Li2Ga2Se3S (C2); HSE06; volume 22.5 Å³ per atom
beta-BeO, -2% strain applied along the [110] axis; HSE06; volume 7.0 Å³ per atom [expt.: unstrained BeO (P42/mnm): volume 6.97 Å³/atom (diffraction)]